Computed values

| compound | symmetry | measured | method | theoretical energy band gap [eV] |
|---|---|---|---|---|
| chalcopyrite CuInTe2 | - | band gap = 0.95 eV | HSE06+D3 | 1.2 |
| KLiO | No. 64 | - | HSE06 | 4.3 |